Calculations on Cs2Se3 (space group Cmc21) with DFT-PBEsol yield a volume of 36.0 Å³/atom. Experimentally, Cs2Se3 (Cmc21) has a volume of 37.86 Å³/atom (diffraction). With DFT (LDA), we obtain for an ultrathin sheet of Mg₂SnBr₆ a calculated smallest direct gap of 3.117 eV. With revPBE+D3(BJ), we obtain for matlockite (PbFCl) an elastic constant C33 of 72.82 GPa, an elastic constant C44 of 18.01 GPa, a Poisson's ratio (Hill average) of 0.333, a longitudinal speed of sound in a polycrystal of 3.370 km/s, a transverse speed of sound in a polycrystal of 1.685 km/s and an elastic Debye temperature of 204.4 K. Calculations on wurtzite InSb (space group P63mc) with DFT-PBEsol (remark: doubtful) yield a shear modulus (Hill average) of 18.72 GPa, a Young's modulus (Hill average) of 49.07 GPa, an elastic constant C11 of 69.62 GPa, an elastic constant C12 of 35.22 GPa, an elastic constant C13 of 23.96 GPa and an elastic constant C33 of 83.73 GPa. Measurements on InSb (F-43m) find a shear modulus of 22.1 GPa (isotropic average of measured elastic constants). Measurements on InSb (zincblende, F-43m) find a Young's modulus of 61.9 GPa (isotropic polycrystal average). With DFT-PBE, we obtain for SnHfSi2O8 (space group Pmmm) a hole mass (harmonic mean over directions) of 2.216 m_e. Calculations on rock-salt ZrN (space group Fm-3m) (+1.5% uniaxial strain along [001], other dimensions held) with DFT-PBEsol yield a mean distance to the nearest neighbour of 2.277 Å, a shortest distance from N to its first shell of neighbours of 2.277 Å and a longest distance from N to its first shell of neighbours of 2.312 Å. Calculations on Cd₂SeTe (space group R3m, rhombohedral) (constrained to the Hg₂SeTe lattice) with Stillinger-Weber (force field) (remark: without LO-TO splitting) yield a highest zone-center phonon of 241 cm-1. Calculations on SiZrO₄ (space group I4̄m2, tetragonal) ((001) in-plane biaxial strain of -1.2%) with rigid-ion Morse (force field) (remark: doubtful: it relaxed to a cell whose proportions differ from the given one's by over 8%) yield an energy relative to the unstrained cell of 4.174 meV/atom and a mean in-plane stress, positive in tension of -4.781 GPa. With GW (G0W0 from PBE), we obtain for sinoite (Si₂N₂O) a calculated band gap of 7.09 eV. With rVV10, we obtain for CsCl-type LuIr (remark: doubtful: the k-mesh, or the interpolation on it, may be too coarse) a density of states within about 0.2 eV of the Fermi level of 0.222 states/eV per atom and a mean Fermi velocity of 2.257 10⁵ m/s. With GW (G0W0 from PBE), we obtain for Li₂ClF (space group P4/mmm, tetragonal) (uniaxial ε_[100] = +3%, ε⊥ = 0) a calculated band gap of 9.57 eV. With BKS (force field), we obtain for stishovite (SiO₂) (space group P4₂/mnm, tetragonal) an energy relative to the P213 structure of -115.7 meV/atom. With SCAN, we obtain for Nb₃WO₈ (space group Immm, orthorhombic) (-1.5% strain applied along the [010] axis) a calculated band gap of 0.00 eV. Calculations on Sc₃GaN₄ (space group R3̄m, rhombohedral) with DFT-PBEsol yield a lattice constant a of 3.137 Å, a lattice constant c of 60.51 Å, a density of 5.035 g/cm³ and a mean distance to the nearest neighbour of 2.199 Å. Calculations on MnP-type NiSi (space group Pnma, orthorhombic) with DFT-PBE yield a density of states within about 0.2 eV of the Fermi level of 0.258 states/eV per atom. With revPBE+U, we obtain for Cd3ZnS4 (space group P-43m) a mean electronic relative permittivity of 5.830. Calculations on GePbCSn (space group R3m, rhombohedral) with DFT (LDA) yield a formation energy of 0.85 eV/atom. With rSCAN, we obtain for BaZrGe₂ (space group Pmn2₁, orthorhombic) (+1% strain applied along the [010] axis) a calculated band gap of 0.00 eV. Calculations on L10 AuCu with DFT (LDA) yield a volume of 13.9 Å³/atom. In the lab, AuCu (P4/mmm) shows a volume of 14.39 Å³/atom (diffraction). With DFT-PBE, we obtain for ScTaC2 (space group P63/mmc) (-0.5% biaxial strain in the (11-20) plane) a lattice constant a of 3.217 Å, a lattice constant c of 10.39 Å, a density of 8.874 g/cm³, a mean distance to the nearest neighbour of 2.246 Å, a shortest distance from Sc to its first shell of neighbours of 2.304 Å and a longest distance from Sc to its first shell of neighbours of 2.311 Å. Calculations on Al₄SeS₃ (space group P3̄m1, trigonal) (ordered P3̄m1 structure with 17% unlike-atom pairs) with PBE+D3(BJ) yield a hole mass (harmonic mean over directions) of 0.562 m_e and an energy relative to the P3m1 order of 0.008 meV/atom. Calculations on Pb₂ZrTiO₆ (space group Pmm2, orthorhombic) (initial symmetry Pmm2) with DFT-PBE yield a lattice constant a of 4.034 Å, a lattice constant b of 7.986 Å, a density of 7.519 g/cm³, a mean distance to the nearest neighbour of 2.044 Å and a shortest distance from Pb to another atom of 2.488 Å. With DFT-PBEsol, we obtain for orthorhombic ZnGeN₂ a calculated smallest direct gap of 1.783 eV. Experimentally, ZnGeN2 (Pna21) has a band gap of 3.3 eV (orthorhombic, direct). With PET-OMat-S (machine-learned potential), we obtain for GaAlSb₂ (space group P3m1, trigonal) a formation energy of -0.14 eV/atom.